With rVV10, we obtain for C5H10N2O5 (C2/c) (at 1.5 GPa) a maximum distance from N to its first-shell neighbors of 1.027 Å and a relative change in volume ΔV/V_0 of -6.555 %.
With r2SCAN+SOC, we obtain for intermetallic Ba₆Zn₂CdIn₃ (Immm) a N(E) within ~0.4 eV of E_F of 0.744 states/eV per atom.
With evGW0@r2SCAN, we obtain for the tungsten molybdenum selenide W₂MoSe₆ (P6̄m2) (under biaxial strain of +0.75% in the (0001) plane) a computed band-gap energy of 1.48 eV.
Calculations on intermetallic TaRu (P4/mmm) (at p = 4 GPa) with r2SCAN meta-GGA yield a unit cell dimension a of 3.035 Å, a c-axis lattice parameter of 3.379 Å, a crystal density of 15.05 g cm⁻³, an average nearest-neighbor distance ⟨d_NN⟩ of 2.731 Å, a shortest Ta nearest-neighbour distance of 2.731 Å and a maximum distance from Ta to its first-shell neighbors of 3.379 Å. Measurements on TaRu (L1_0, P4/mmm) at ambient pressure find a density of 14.83 g/cm³. Measurements on TaRu (P4/mmm) at ambient pressure find a = 3.02, c = 3.37 Å (diffraction).
With r2SCAN meta-GGA, we obtain for Ti₄GeN₂ (Cmcm) (+1.5% axial strain in the [100] direction) a maximum distance from Ti to its first-shell neighbors of 2.213 Å and a mean transverse strain ε_trans of -0.454 %.
Calculations on C14H8S6 (P21/c) (at 3 GPa) with HSE06+D3(BJ) (remark: doubtful: the cell isn't fully relaxed) yield an electron band mass of 1.55 m₀.
Calculations on the titanium molybdenum nitride TiMoN₂ (R3̄m) with GGA-PBEsol yield a heat of formation of -1.16 eV/atom.
Calculations on C₆H₈N₂O₂ (P2₁/c) with HSE06+D3(BJ) yield a computed minimum direct band gap of 3.229 eV and a direction-averaged hole mass m_h (harmonic mean) of 2.577 m₀.
With HSE06+D3, we obtain for C₆H₇NSe₃ (P2₁/m) a crystal density of 2.370 g cm⁻³, an average nearest-neighbor distance ⟨d_NN⟩ of 1.281 Å, a unit cell dimension a of 6.737 Å, a b-axis length of 7.157 Å, a c-axis lattice parameter of 9.604 Å and a conventional unit-cell parameter β of 92.91 degrees.
With r2SCAN-L, we obtain for the tantalum tungsten zirconium sulfide TaWZr₂S₈ (P3m1) (remark: doubtful: it includes the strain energy of another functional's geometry) a heat of formation of -1.23 eV/atom.
Calculations on VSn3S2Se6 (P2/m) with rev-vdW-DF2+SOC yield a net magnetic moment μ of 0.08 μB/atom.
Calculations on intermetallic IrMn₂Al₃ (P4/mmm) with SevenNet-0 (machine-learned potential) yield a lowest zone-center optical phonon frequency (negative if imaginary) of -115.7 cm^-1.
With PET-OMat-S (machine-learned potential), we obtain for LuSeO₃F (P1̄) (under biaxial strain of -1% in the (001) plane) a volume of 15.8 A^3/atom.
With GGA-PBEsol, we obtain for intermetallic SrHg₂Ga₂ (P4/nmm) (under biaxial strain of -2% in the (110) plane) a strain energy of 6.496 meV/atom and an avg. in-plane stress (+ = tension) of -1.958 GPa.
Calculations on Zn3Hg2S4Se (I-4m2) with HSE06 hybrid DFT yield a volume of 22.8 A^3/atom.
With HSE06+D3, we obtain for C₁₆H₁₂N₈Se₂ (P1̄) (at p = 3 GPa) a unit cell dimension a of 5.329 Å, a b-axis length of 7.129 Å, a c-axis lattice parameter of 9.518 Å, a crystal density of 2.232 g cm⁻³, an average nearest-neighbor distance ⟨d_NN⟩ of 1.191 Å and a shortest H nearest-neighbour distance of 1.029 Å.
Calculations on K₂MnCl₄Br₂ (I4/mmm) (+2.4% axial strain in the [001] direction) with N12 yield an electron band mass of 0.90 m₀.
With AM05, we obtain for KNaPH (P3m1) (-1.5% axial strain in the [112̄0] direction) an electron band mass of 0.27 m₀.
Calculations on GaB2N2As (Fmm2) (on the lattice of AlB2N2As) with LAK (remark: doubtful) yield a direction-averaged hole mass m_h (harmonic mean) of 0.897 m₀.
Calculations on magnesium zirconate (MgZrO₃) (Amm2) with RPA@r2SCAN (remark: doubtful: it includes the strain energy of another functional's geometry) yield a heat of formation of -2.99 eV/atom.
Calculations on the zirconium nickel silicide ZrNiSi₃ (Cmmm) with HSE06 hybrid DFT yield a lowest zone-center optical phonon frequency (negative if imaginary) of 81.60 cm^-1.
Calculations on intermetallic TiNi₂Pt (P4/mmm) (under biaxial strain of +3% in the (001) plane) with N12 yield an avg. Fermi velocity v_F of 1.518 10⁵ m/s, a strain energy of 19.46 meV/atom and an avg. in-plane stress (+ = tension) of 8.066 GPa.
With r2SCAN meta-GGA, we obtain for the lithium yttrium titanium oxide LiYTi₂O₆ (R3) a volume of 10.9 A^3/atom.
Calculations on Co2P (I4/mmm) with r2SCAN meta-GGA yield a VRH shear modulus G of 122.0 GPa, a Hill-averaged Young's modulus of 313.5 GPa, a Poisson's ratio (Voigt–Reuss–Hill average) of 0.285, a longitudinal wave velocity of the polycrystalline aggregate of 7.393 km s⁻¹, a speed of sound (shear waves, polycrystal) of 4.053 km s⁻¹ and a Θ_D (elastic) of 603.2 K.